Formula, Symmetry, Case, Method, Calculated E_gap [eV], experimental value
hexagonal CsNiCl₃ (cesium nickel chloride), "P6₃/mmc, #194", +2.4% uniaxial strain along [0001], LDA, 0.74, "unstrained CsNiCl3 (P63/mmc): optical gap 3.51 eV (powder, diffuse reflectance)"